Formula  Symmetry  Case  Functional  Remark  Result  experimental value
NaBrO3  P213  -  optB88-vdW  -  E_f -0.69 eV atom⁻¹  formation enthalpy = -342.7 kJ/mol (single crystal)
bcc W  -  -  AM05  -  lattice parameter along the a axis 3.147 angstrom  a = 3.16 Å (bcc, 298 K)
α-NbO2  I41/a  -  r2SCANh  -  theoretical band gap 1.38 eV  band gap = 0.88 eV
Ca2CuO3  Immm  -  r2SCAN+U  -  volume per atom 12.4 Å³/atom  volume = 12.56 Å³/atom (diffraction)
A15 V3Ge  -  -  r2SCANh  -  magnetic moment per atom 0.11 μB per atom  -
GdPd  Cmcm  -  revPBE  in its own antiferromagnetic order  magnetic moment per atom 0.00 μB per atom  -
laurite (RuS2)  -  -  DFT-r2SCAN  -  lattice parameter along the a axis 5.640 angstrom  a = 5.58 Å (pyrite)
Heusler Ni2ZrAl  -  -  DFT (LDA)  -  m_spin(Ni) 0.00 Bohr magnetons  -
Cs2Cd3Te4  Ibam  structure from r2SCAN with the rVV10 vdW correction  CAM-B3LYP  -  theoretical smallest direct gap 4.91 eV  band gap = 2.45 eV (single crystal, direct, undoped)
Sr2Co2O5  Ima2  -  AM05  -  theoretical band gap 0.00 eV  -
goslarite (ZnSO4·7H2O)  -  -  vdW-DF-cx  -  volume per atom 8.8 Å³/atom  -
Li2In2SiS6  Cc  -  MS2  -  volume per atom 22.1 Å³/atom  volume = 21.87 Å³/atom (296 K, diffraction)